First-principles data

Task: estimate the DFT (LDA) result for a hexagonal Laves phase Al2Hf(10-10) slab (13.5 Å thin film).
Answer: work function 4.13 eV

Task: estimate the LAK result for an ultrathin sheet of 3R-MoS2 (R3m) (1-layer).
Answer: effective mass of electrons 0.45 m_0

Q: What does DFT (PBE) give for monoclinic MoNbTi2Zr4Si8 (Cm)?
A: The formation enthalpy is -0.72 eV per atom.

Task: estimate the PBEsol+D3 result for Ga_P^0 (site 3 of 4) in rhombohedral InGa3Al2P6 (indium gallium aluminum phosphide) (R3) (supercell size: 24 atoms, reference: pure elements) (remark: doubtful: it includes the strain energy of another functional's geometry).
Answer: defect formation enthalpy ΔH_f 2.61 eV

Q: What does DFT (r2SCAN) give for vanadium substituting for Si (next to 3 N and 1 O) in monoclinic BaSi6N8O (Cm) (1 out of 12) (remark: doubtful)?
A: The substitutional energy is 2.10 eV.

Task: estimate the DFT (r2SCAN) result for YPb2TaO6 (Amm2).
Answer: effective mass of electrons 0.45 m_0

Task: estimate the HSE06@PBE result for a (010) slab of monoclinic BaS2 (barium sulfide) (C2/c) (7.2 Å thin film).
Answer: calculated min. direct gap 2.220 eV

Q: What does MEAM (force field) give for tetragonal Ni (I4/mmm)?
A: The atomic volume is 10.9 Å3/atom.
In experiments on Ni (Fm-3m), the volume is 10.94 Å³/atom (diffraction).

Q: What does DFT (LDA) give for quartz-type GaAsO4?
A: The formation enthalpy is -1.78 eV per atom.
In experiments on GaAsO4 (P3121), the formation enthalpy is -240.6 kcal/mol (298 K).

Q: What does DFT (PBEsol) give for tetragonal Ti4CaSrBa2O12 (I4/mmm)?
A: The atomic volume is 12.1 Å3/atom.

Task: estimate the DFT (PBE) result for vanadium substituting for Ti in orthorhombic TiSiO4 (Pnc2) (1 out of 4) (remark: doubtful).
Answer: maximum local spin moment 0.741 μ_B

Task: estimate the PET-MAD-S 1.6+D3(BJ) (machine-learned potential) result for an ultrathin sheet of rhombohedral InSbSeTe2 (R3m) (1-layer).
Answer: formation enthalpy -0.29 eV per atom

Q: What does DFT (r2SCAN) give for trigonal Na2LiCu3Cl6 (sodium lithium copper chloride) (P31m)?
A: The effective mass of electrons is 0.36 m_0.

Task: estimate the DFT (PBEsol) result for the (0001) surface of hexagonal-diamond Ge (P63/mmc) (9.9 Å film, hydrogen-capped).
Answer: electron affinity χ 4.13 eV

Task: estimate the DFT (PBE) result for a neutral Ru vacancy in B2 TiRu (Pm-3m) (32-atom cell, Ti-rich).
Answer: defect formation enthalpy ΔH_f 1.23 eV

Q: What does MACE-MPA-0 (machine-learned potential) give for hexagonal Nb2CO (P-62m)?
A: The stiffness matrix element C44 is 69.62 GPa.

Task: estimate the RPBE result for Vac_O^0 (site 2 of 6) in monoclinic InGa3O6 (indium gallium oxide) (Cm) (supercell size: 30 atoms, reference: pure elements) (remark: doubtful: it includes the strain energy of another functional's geometry).
Answer: defect formation enthalpy ΔH_f 3.34 eV

Q: What does PBE+D3(BJ) give for an ultrathin sheet of monoclinic Pt3S2Se4 (C2/m) (2 monolayers)?
A: The electron affinity χ is 4.60 eV.

Task: estimate the SevenNet-l3i5 (machine-learned potential) result for Vac_Si^0 in alpha-quartz SiO2 (27-atom cell, O-rich growth conditions).
Answer: defect formation enthalpy ΔH_f 7.35 eV

Task: estimate the DFT (r2SCAN) result for CuAu-ordered Ga2AsP.
Answer: atomic volume 21.7 Å3/atom

Task: estimate the DFT (r2SCAN) result for a neutral B-on-Ga antisite (site 1 of 2) in Ga2BP3 (Cc) (36-atom cell, from the pure elements).
Answer: defect formation enthalpy ΔH_f 1.15 eV

Q: What does MACE-MPA-0 (machine-learned potential) give for tetragonal intermetallic VFe2Co (P4/mmm) (remark: without LO-TO splitting)?
A: The maximum zone-center phonon frequency (no LO-TO splitting) is 230 cm-1.

Q: What does DFT (PBEsol) give for Ir_Pt in pyrite-type PtSb2 (Pa-3) (1 out of 8)?
A: The substitutional energy is 0.47 eV.

Q: What does DFT (PBE) give for tetragonal ZnCdO2 (zinc cadmium oxide) (P4/mmm)?
A: The atomic volume is 12.1 Å3/atom.